Computed values

NS$_{2}$O (P$\bar{1}$, triclinic) by r2SCAN+rVV10 → theoretical E$_{g}$ 2.14 eV
ordered HfSe$_{2}$I$_{0.5}$Br$_{1.5}$ (P1, triclinic) by vdW-DF-cx (remark: doubtful: it includes the strain energy of another functional's geometry) → E$_{mix}$ (ref. HfSe$_{2}$I$_{2}$ and HfSe$_{2}$Br$_{2}$, both C2/m) 6.637 meV/atom
Ga$_{4}$B$_{2}$N$_{4}$AsP (Cm, monoclinic) by PBEsol → empirically estimated Vickers hardness 15.82 GPa, longitudinal acoustic velocity (polycrystalline average) 7.529 km s⁻¹, transverse wave speed c$_{T}$ in a polycrystalline solid 4.398 km s⁻¹, elastic-constant Debye temperature T$_{D}$ 637.6 K
CuZnScSe$_{3}$ (Cm, monoclinic) by PBEsol (remark: without LO-TO splitting) → highest-frequency Γ mode without LO–TO splitting 290 cm-1
KNa$_{2}$Au$_{3}$SbP (R3m, rhombohedral) by r2SCAN → volume 25.0 Å^3/atom
Zr4Hf3TiGe4 (I-42m), on the lattice of Zr4TiNb3Ge4 by PBEsol → minimum optical phonon frequency ω$_{min}$ at the Γ point (imaginary modes negative) 69.45 cm-1
rock-salt ZnO (Fm$\bar{3}$m, cubic), +1.5% uniaxial strain along [001] by r2SCAN → volume 9.8 Å^3/atom; vs expt.: unstrained ZnO (P63mc): volume = 11.90 Å³/atom (293 K, diffraction)
Cs2KNa3F6 (C2) by r2SCAN → theoretical E$_{g}$ 6.29 eV
stannite-type Cu$_{2}$CdSnSe$_{4}$, +4.5% uniaxial strain along [001], other dimensions held by HSEsol → theoretical E$_{g}$ 0.58 eV; vs expt.: unstrained Cu2CdSnSe4 (tetragonal, I-42m): band gap = 0.89 eV
MgCdS2 (R3m) by PBEsol (remark: without LO-TO splitting) → highest-frequency Γ mode without LO–TO splitting 335 cm-1
Ba4GeS5 (I4), at 2 GPa by HSE06 → theoretical minimum direct band gap 3.017 eV
Rb$_{2}$AgNbO$_{4}$ (I$\bar{4}$, tetragonal) by MACE-MPA-0 (machine-learned potential) → formation energy per atom -1.93 eV per atom
CaHgCl$_{2}$ (R$\bar{3}$m, rhombohedral), +2.25% shear strain between [0001] and [11-20] by PBEsol → total energy per atom referenced to zero strain 0.068 meV/atom, τ 0.031 GPa
BaMgPH (P6$_{3}$mc, hexagonal), -1% biaxial strain in the (0001) plane by PBEsol+D3(BJ)+SOC → total energy per atom referenced to zero strain 1.496 meV/atom, avg. in-plane stress (+ = tension) -1.129 GPa
AgAlS$_{2}$ (P3m1, trigonal), -1.5% biaxial strain in the (0001) plane by r2SCAN → lattice parameter along the a axis 3.464 angstrom, c 6.906 angstrom, mass density 4.603 g/cm^3, average nearest-neighbor distance 2.398 angstrom, minimum first-shell distance around Ag 2.423 angstrom, first-shell Ag bond distance (max.) 2.706 angstrom; vs expt.: unstrained AgAlS2 (chalcopyrite, I-42d): density = 3.94 g/cm³; unstrained AgAlS2 (P3m1): a = 3.5, c = 6.84 Å (diffraction)
Au$_{2}$HfCl$_{2}$Br$_{4}$ (C2/m, monoclinic) by r2SCAN → minimum optical phonon frequency ω$_{min}$ at the Γ point (imaginary modes negative) -27.24 cm-1, ε$_{∞}$ (isotropic average) 3.743, isotropically averaged refractive index n(λ → ∞) 1.935